InAlF6 in R-3, (01-12) surface, against: InP
functional: r2SCAN+rVV10
semilocal ionisation energy: 11.29 eV
semilocal electron affinity: 5.05 eV

excess hole in strained MgO (ε = +1.1%, 0%)
functional: PBEsol+U
self-trapping energy: 0.332 eV
hopping barrier: 0.406 eV
optical depth: 1.94 eV

silicon with zinc and phosphorus concentrations of 10^16.9 and 10^16 cm⁻³ respectively, grown at 1100 °C under a hydrogen partial pressure of 10^−2 bar and post-annealed at 675 °C
functional: HSE (25% exact exchange in Si, 33% in Ge) defect energies with mass action
log10 of the holes per cm³: 16.66
supersaturation: 0.261 eV

SmVO4 in I41/a
functional: r²SCAN
volume: 12 Å³ per atom
measured: SmVO4 (I41/amd): volume 13.89 Å³/atom (diffraction)

orthorhombic Zr3Cu4Ge4 in Immm
functional: r²SCAN
formation energy: -0.5 eV per atom

0.8 µm (GeSi)(Si) region doped to a level of 1 × 10¹⁶ per cm³
functional: PBEsol
energy above the binaries: 7.9 meV per atom

tetragonal CsBaAs in P4/nmm, (101) face
functional: r2SCAN+rVV10
surface energy: 0.4 J/m²

orthorhombic SrSbF5 in Pbcm
functional: r²SCAN
theoretical least direct gap: 5.46 eV

tetragonal CoCu2Al7 in P4/mnc
functional: r²SCAN
theoretical band gap: 0.0 eV

Si: silicon with 1 As and 1 B added, and 3 Si removed, structure 8d7556
functional: r²SCAN
energy from the start: -0.43 eV

tetragonal LaCuBi2 in P4/nmm
functional: r²SCAN
theoretical band gap: 0.0 eV

TmCuO2 in P63/mmc
functional: r²SCAN
density: 7.56 g/cm³
energy above competing phases: 25 meV/atom